Simulation summary

| Compound | Symmetry | Method | Volume [Å3/atom] | experiment |
|---|---|---|---|---|
| SrCo4O8 | R-3m | DFT-HSE06 | 12.2 | - |
| WIn3Al8Sb12 | P1 | r²SCAN+rVV10 | 30.5 | - |
| LiI·H2O | Pmma | r²SCAN+rVV10 | 15.2 | - |
| Cu3As | I-43d | DFT-PBEsol | 13.4 | volume = 13.91 Å³/atom (diffraction) |
| ZrOTe | P4/nmm | DFT-r2SCAN | 20.7 | - |
| CeGa2 | P6/mmm | DFT-r2SCAN | 22.6 | - |
| Sm3Co2Ge3 | Cmcm | DFT-r2SCAN | 20.1 | - |
| Cs12FeIr3F28 | Immm | DFT-HSE06 | 21.6 | - |
| Hf3C2N | P-3m1 | DFT-r2SCAN | 12.2 | - |
| Ti9C4O2 | P-3c1 | DFT-r2SCAN | 11.6 | - |
| orthorhombic La2CoO4 | Cmce | DFT-HSE06 | 13.8 | volume = 13.50 Å³/atom (diffraction) |
| Nb5Ga2Sb | I4/mcm | DFT-r2SCAN | 17.7 | - |
| Bi2WO6 | C2/m | DFT-r2SCAN | 13.8 | volume = 14.40 Å³/atom (diffraction) |
| Ti2Pd9Bi | P4/mmm | DFT-r2SCAN | 15.6 | - |
| Fe8Ir | R-3 | DFT-r2SCAN | 12.1 | - |
| Pd15VSe32 | P-1 | DFT-r2SCAN | 21.0 | - |
| AuSi15C16 | I-43m | DFT-r2SCAN | 10.6 | - |
| BaCdOTe | P4/nmm | HSE06+D3 | 24.7 | - |
| RbSnTe3 | P-1 | r²SCAN+rVV10 | 40.0 | - |
| Mn4N3 | P4/mmm | DFT-r2SCAN | 10.1 | - |
| TaW4 | R-3m | DFT-r2SCAN | 16.2 | - |
| Ba2BiIrO6 | R-3 | DFT-r2SCAN | 15.3 | - |
| Li2MnO2 | P-3m1 | DFT-r2SCAN | 9.1 | volume = 9.38 Å³/atom (diffraction) |
| In31AsTe32S16 | Cm | HSEsol | 32.3 | - |